| Crystal | Symmetry | System | Functional | Remark | Result | measured |
|---|---|---|---|---|---|---|
| FeIr2Sn3 | Cmmm, no. 65 | - | MACE-MPA-0 (machine-learned potential) | - | shear modulus (Hill average) 65.23 GPa; Young's modulus (Hill average) 168.9 GPa | - |
| CdZnO2 | P3m1, no. 156 | uniaxially strained by -1.5% along [0001] | DFT-PBEsol | - | mean transverse strain 0.650 % | - |
| K4Cl3Br | Pmmm, no. 47 | (010) biaxial strain, ε = -2.4% | HSE06@PBE | - | calculated smallest direct gap 6.030 eV | - |
| AgAlOSe | Pmm2, no. 25 | under 1 GPa | r2SCAN+D3(BJ) | doubtful | density of states within about 0.2 eV of the Fermi level 0.126 states/eV per atom | - |
| PdNi | R-3m, no. 166 | (0001) biaxial strain, ε = -1.5% | MEAM (force field) | - | energy relative to the unstrained cell 6.853 meV/atom; mean in-plane stress, positive in tension -5.819 GPa | - |
| InGaSb2 | P3m1, no. 156 | -3% biaxial strain parallel to (0001), zero out-of-plane strain | PW91 | - | energy relative to the unstrained cell 21.84 meV/atom; mean in-plane stress, positive in tension -3.515 GPa | - |
| Pb4Sb2O | I4/mmm, no. 139 | - | SevenNet-l3i5 (machine-learned potential) | - | volume 29.3 Å³/atom | - |
| Pb2BiNbO6 | P4/mmm, no. 123 | - | DFT-PBE | - | volume 15.5 Å³/atom | - |
| TiSnS4 | Imma, no. 74 | (001) biaxial strain, ε = -4.5% | DFT (LDA) | - | calculated band gap 0.00 eV | - |
| Sb2SeTe2 | - | sheet | PW91 | - | calculated band gap 0.63 eV | - |
| LiVOS | P3m1 | - | DFT-PBEsol | - | energy of formation -1.59 eV/atom | - |
| YTaO4 | I-4m2 | +0.8% biaxial strain in the (001) plane | DFT-r2SCAN | - | volume 14.8 Å³/atom | unstrained YTaO4 (P2/c): volume = 12.22 Å³/atom (diffraction) |